{"formula": "Zr2C", "sg": "R-3m", "case": "(11-20) surface, 5.0 Å film", "xc": "DFT (PBEsol)", "surface energy [J/m²]": 2.59}
{"formula": "BiSnIn3", "sg": "No. 2", "xc": "r2SCAN meta-GGA", "density of states within about 0.4 eV of the Fermi level [states/eV per atom]": 0.380}
{"formula": "Os2FeZrB2", "sg": "No. 65", "xc": "MS-B86bl", "density of states within about 0.4 eV of the Fermi level [states/eV per atom]": 0.522, "spin polarisation near the Fermi level [%]": -24.24, "largest spin moment on one atom [μB]": 1.930}
{"formula": "CeNi2Ge2", "sg": "I4/mmm", "case": "(100) surface, 4.1 Å film", "xc": "PBEsol+SOC", "net moment [μB per atom]": 0.13}
{"formula": "Ge6C", "sg": "C2/m", "case": "Sb substituting for Ge (site 5 of 6), 1 in 24", "xc": "SOGGA", "remark": "doubtful: it includes the strain energy of another functional's geometry", "substitution energy [eV]": 0.79}
{"formula": "PdTiGe", "sg": "No. 216", "xc": "PBEsol+DMFT", "largest lasting moment of a d shell in the paramagnet [μB]": 0.000, "largest instantaneous moment of a d shell [μB]": 1.605}
{"formula": "Cu2NiCo", "sg": "No. 187", "case": "(11-20) slab, 4.9 Å film", "xc": "DFT (PBEsol)", "surface energy [J/m²]": 2.34}
{"formula": "GeSSe", "case": "arsenic at the selenium position in a sheet, 12.5% As", "xc": "MS-PBEl", "remark": "doubtful", "work function [eV]": 3.90}
{"formula": "ZnNaP", "sg": "No. 194", "xc": "rev-vdW-DF2", "calculated widest gap near the Fermi level [eV]": 1.072, "calculated gap between filled and empty levels [eV]": 1.072}
{"formula": "Ag2Cs3Cl3Br2", "sg": "No. 69", "case": "selenium at the chlorine position (next to 6 Cs), 1 in 9", "xc": "DD-r2SCANH", "net spin moment of the cell [μB]": 1, "largest spin moment on one atom [μB]": 0.939}
{"formula": "φ-In2Ag", "sg": "No. 140", "case": "ruthenium at the indium position, 1 in 16", "xc": "DFT (PBEsol)", "density of states within about 0.4 eV of the Fermi level [states/eV per atom]": 0.436}
{"formula": "Ga4SbP3", "sg": "No. 186", "xc": "DFT (PBEsol)", "energy of mixing from GaP and GaSb in the P63mc structure [meV/atom]": 39.25}
{"formula": "CuAu5", "case": "film with its surfaces parallel to the (010) planes, about 8 Å thick ({11-20} on the underlying hexagonal axes), with Ag for the outermost Au", "xc": "DFT (PBEsol)", "remark": "doubtful", "density of states within about 0.2 eV of the Fermi level [states/eV per atom]": 0.388}
{"formula": "AlInSc", "sg": "No. 187", "xc": "N12", "density of states within about 0.2 eV of the Fermi level [states/eV per atom]": 0.427, "mean Fermi velocity [10⁵ m/s]": 4.862}
{"formula": "NiPdFeMn", "sg": "No. 156", "case": "(11-20) slab, 7.7 Å film", "xc": "DFT (PBEsol)", "remark": "doubtful", "net moment [μB per atom]": 0.61}
{"formula": "Os2Yb", "sg": "No. 194", "case": "neutral osmium vacancy (12-fold site), 36-atom cell, Yb-rich", "xc": "DFT (PBEsol)", "defect formation energy [eV]": 1.79}
{"formula": "Mn6GeGa", "sg": "Amm2", "xc": "SevenNet-0 (machine-learned potential)", "remark": "doubtful", "energy of formation [eV per atom]": -0.04}
{"formula": "TiO", "sg": "No. 189", "xc": "DFT-LDA", "density of states within about 0.4 eV of the Fermi level [states/eV per atom]": 0.287}
{"formula": "NbP2", "sg": "No. 12", "case": "(110) slab, 6.0 Å film", "xc": "HSE06 hybrid DFT", "calculated band gap [eV]": 0.00}
{"formula": "KAuBr6", "sg": "P-1", "case": "Ba substituting for K, 1 in 4", "xc": "r2SCAN+SOC", "remark": "doubtful: it includes the strain energy of another functional's geometry", "substitution energy [eV]": -2.47}
{"formula": "tetragonal TlS", "sg": "No. 140", "case": "(101) slab, 10.2 Å film", "xc": "HSE06@PBE", "calculated band gap [eV]": 1.95, "experimental value": "bulk TlS (I4/mcm): band gap = 1.1 eV (single crystal)"}
{"formula": "AlCu2Co2", "sg": "No. 166", "xc": "DFT (PBEsol)", "elastic constant C33 [GPa]": 374.0, "elastic constant C44 [GPa]": 71.33, "Poisson's ratio (Hill average)": 0.303, "longitudinal speed of sound in a polycrystal [km/s]": 6.105, "transverse speed of sound in a polycrystal [km/s]": 3.243, "elastic Debye temperature [K]": 482.3}
{"formula": "TeOF2", "sg": "Pca21", "case": "N substituting for O, 12.5% N", "xc": "r2SCAN+D3(BJ)", "calculated widest gap near the Fermi level [eV]": 1.775, "calculated gap between filled and empty levels [eV]": 1.301}
{"formula": "Ga2In2PSb3", "sg": "No. 38", "case": "neutral phosphorus-on-gallium antisite defect (next to 4 Sb), 32-atom cell, from the pure elements", "xc": "optB88-vdW", "remark": "doubtful: it includes the strain energy of another functional's geometry", "defect formation energy [eV]": 1.42}